r²SCAN gives triclinic Nb<sub>6</sub>Ta<sub>2</sub>W (space group P-1, no. 2) a bulk modulus of 193 GPa.

r²SCAN predicts that the (010) surface of Zr2TiSnO8 (space group P2) has a surface energy of 1.4 J/m².

a search for surface states (r²SCAN) gives brownmillerite Ba<sub>2</sub>In<sub>2</sub>O<sub>5</sub> (remark: may differ on a face or cut of like energy) a computed semilocal surface band gap of 1.32 eV.

r²SCAN gives trigonal C<sub>3</sub>Nb<sub>2</sub>Zr (space group P-3m1, no. 164) a volume of 12 Å³ per atom.

r²SCAN gives the (111) surface of CsCl-type PdY a surface energy of 1.2 J/m².

r²SCAN predicts that hexagonal MgRh<sub>6</sub>SbSi<sub>3</sub> (space group P-6m2, no. 187) has a bulk modulus of 194 GPa.

r²SCAN+rVV10 gives tetragonal IrLi<sub>4</sub> (space group P4/mcc, no. 124) a shear modulus of 16 GPa and a Young's modulus of 39 GPa.

the study of a defect (r²SCAN, against HSE06's band edges) gives a substitutional Mg atom in Si a defect's formation energy in mid-gap, under the growth that favours it of 2.94 eV.

HSE predicts that orthorhombic BeCd<sub>2</sub>O<sub>3</sub> (space group Cmc2<sub>1</sub>, no. 36) has a complexity factor of the electrons in HSE06 of 1, an electron mass in HSE06, in the lightest direction of 0.28 mₑ, an electron mass in HSE06, in the heaviest direction of 0.34 mₑ, an assured complexity factor of the electrons in HSE06 of 1, an assured density-of-states mass of the electrons in HSE06 of 0.29 mₑ and a least vertical distance from the electrons' band to the next, near its edge, in HSE06, up to 5 eV of 4.09 eV.

HSE gives Ba24HfSn7O40 (space group I-4m2) a net magnetic moment of 0.0 μB per atom.

HSE predicts that monoclinic Mo<sub>2</sub>O<sub>7</sub>Zn (space group P2<sub>1</sub>, no. 4) has a computed least direct gap of 4.86 eV and a computed band gap with spin-orbit coupling of 4.84 eV.

r²SCAN predicts that tetragonal AlCoGa<sub>4</sub> (space group I4/mcm, no. 140) has a mean energy of a set of vacancies of 0.82 eV.

GGA-PBEsol gives rhombohedral AsSSc<sub>2</sub> (space group R-3m, no. 166) a shear modulus of 65 GPa and a Young's modulus of 159 GPa.

HSE predicts that Cu2MgSiSe3S (space group Pmn21) has a computed least direct gap of 2.43 eV and a computed band gap with spin-orbit coupling of 2.41 eV.

r²SCANh gives Ag8Al7WO16 (space group P-3m1) a density of 6.83 g/cm³ and an energy above competing phases of 174 meV/atom.

r²SCAN gives orthorhombic La<sub>5</sub>Sn<sub>2</sub>Te<sub>2</sub> (space group Cmce, no. 64) a net magnetic moment of 0.0 μB per atom.

the study of adsorption in BEEF-vdW (on RPBE's structures) gives the (111) surface of Rh3Sn7 (space group Im-3m) (slab: large) a spread of the adsorption energy of H over BEEF-vdW's ensemble of 0.12 eV, a spread of the adsorption energy of CO over BEEF-vdW's ensemble of 0.11 eV and a spread of the adsorption energy of H less that of CO over BEEF-vdW's ensemble of 0.09 eV.

r²SCAN gives Nb5W4 (space group I4/mmm) a volume of 17 Å³ per atom.

r²SCAN+rVV10 gives hcp Lu a density of 10.09 g/cm³, an energy above competing phases of 0 meV/atom, a cohesive energy of 4.59 eV/atom and a states at Fermi level of 0.81 per eV per atom. As measured, it has a density of 9.84 g/cm³ (hexagonal, 298 K) and a cohesive energy of 428 kJ/mol, or 4.44 eV per atom (0 K).

r²SCAN+rVV10 predicts that orthorhombic B<sub>2</sub>CoMn<sub>2</sub> (space group Cmmm, no. 65) has a volume of 9 Å³ per atom.

r²SCAN gives the (011) surface of orthorhombic BaGa<sub>2</sub>Se<sub>4</sub> (space group Cccm, no. 66) an ionization potential of 6.1 eV.

r²SCAN+U predicts that alpha-MoNiO<sub>4</sub> (remark: the magnetic order is undecided) has a largest atomic moment of 1.69 μB, a magnetisation of 0.32 T and a lead of parallel spins over the best other order of 0.0 meV per magnetic atom. In the lab, MoNiO4 (C2/m) shows an ordered moment of 1.62 μB (for Ni, 1.5 K, neutron powder diffraction).

r²SCAN predicts that tetragonal BeCu<sub>2</sub>SiTe<sub>4</sub> (space group I-42m, no. 121) has a net magnetic moment of 0.0 μB per atom.

r²SCAN predicts that monoclinic BrCuIn<sub>2</sub>Se<sub>3</sub> (space group Cm, no. 8) has a net magnetic moment of 0.0 μB per atom.